DFT results

* ordered Hf0.5Zr0.25Ti0.25O2 in Amm2: PET-OMat-S (machine-learned potential) volume 11.1 Å³/atom
* ordered ScTa0.5Nb0.5O4 in P2, -2.4% uniaxial deformation along [100]: DFT (LDA) volume 11.2 Å³/atom
* B8 iron(II) oxide: DFT (PBE) (remark: not the ground state) volume 9.9 Å³/atom; vs measured: FeO (R-3m): volume = 10.07 Å³/atom (8 K, diffraction)
* PbGe9 (lead germanide) in R3m: SCAN volume 24.6 Å³/atom
* Ga5AlSb6 (gallium aluminum antimonide) in P3m1, under biaxial strain of -0.75% in the (11-20) plane: DFT (r2SCAN) volume 28.6 Å³/atom
* Y2Sc3N5 in R-3m, -4.5% biaxial strain in the (0001) plane: DFT (r2SCAN) volume 11.8 Å³/atom
* AgSnF6 (silver tin fluoride) in P-1, under biaxial strain of +3% in the (001) plane: DFT (PBEsol) volume 14.1 Å³/atom; vs measured: unstrained AgSnF6 (P-1): volume = 14.73 Å³/atom (diffraction)
* Li3Fe3NbO8 in R-3m: MACE-MPA-0 (machine-learned potential) volume 10.8 Å³/atom
* ordered IrSi0.25Ge0.75 in Pm: DFT (PBEsol) volume 15.1 Å³/atom
* SnSSe in Cm, Cm order with 42% unlike pairs: PBE+D3(BJ) volume 24.1 Å³/atom
* Sr3Mg3N4 in P2/m: DFT (r2SCAN) volume 18.3 Å³/atom
* ZrNi6Ge6 in P6/mmm: DFT (PBE) volume 13.6 Å³/atom
* MgCu2-type SrAl2: r2SCAN+SOC volume 23.5 Å³/atom
* La2ScAlO6 in P4/mmm: DFT (r2SCAN) volume 12.1 Å³/atom
* GaSc2N3 (gallium scandium nitride) in P3m1: DFT (PBEsol) volume 13.2 Å³/atom
* BaCoAgIn2 intermetallic in I4mm: SevenNet-0 (machine-learned potential) volume 25.5 Å³/atom
* Ge2Ga2Te5 in P-3m1: DFT (LDA) volume 25.3 Å³/atom
* iron pyrite (FeS2): PET-OMat-S (machine-learned potential) volume 13.0 Å³/atom; vs measured: volume = 13.25 Å³/atom (diffraction)
* ordered In0.25Ga0.75Sb0.75As0.25 in P3m1: PET-OMat-S (machine-learned potential) volume 30.1 Å³/atom
* Ga2AsBi in P-4m2: DFT (LDA) volume 21.8 Å³/atom
* Ni4ZnO5 (nickel zinc oxide) in Immm, under biaxial strain of +3% in the (001) plane: SevenNet-0 (machine-learned potential) volume 9.9 Å³/atom
* SmLaFe2Sn4 in Cmcm: DFT (PBE) volume 23.8 Å³/atom
* SnPtS4 (tin platinum sulfide) in P-3m1, under biaxial strain of +2.25% in the (0001) plane: PBE+D3(BJ) volume 20.2 Å³/atom
* InB3N3Sb in Pmm2, P = 4 GPa: PBE+D3(BJ) volume 16.3 Å³/atom
* InGa2Al3N6 (indium gallium aluminum nitride) in Cm: PET-OMAD-S (machine-learned potential) volume 11.5 Å³/atom
* ZrPtP2F2 in Pm: SevenNet-l3i5+D3(BJ) (machine-learned potential) (remark: doubtful: it relaxed to a cell whose proportions differ from the given one's by over 8%) volume 17.0 Å³/atom
* rhombohedral graphite (carbon): GFN1-xTB (tight binding) volume 8.6 Å³/atom; vs measured: volume = 8.74 Å³/atom (diffraction)
* Cd2STe in Cm, +2% biaxial strain in the (010) plane: PET-OMAD-S+D3(BJ) (machine-learned potential) volume 28.7 Å³/atom
* LiSbO2 in P3m1: SevenNet-0+D3(BJ) (machine-learned potential) volume 14.4 Å³/atom
* Ba2LiOsO6 (barium lithium osmium oxide) in Fm-3m, under biaxial strain of +0.75% in the (111) plane: PET-OMat-S (machine-learned potential) volume 13.9 Å³/atom; vs measured: unstrained Ba2LiOsO6 (Fm-3m): volume = 13.31 Å³/atom (diffraction)
* t-hafnium oxide, under biaxial strain of +0.8% in the (001) plane: SevenNet-l3i5 (machine-learned potential) volume 11.4 Å³/atom; vs measured: unstrained HfO2 (P21/c): volume = 11.53 Å³/atom (diffraction)
* Zr4CN3 in Pmmm, P = 3 GPa: PET-OMat-S (machine-learned potential) volume 12.2 Å³/atom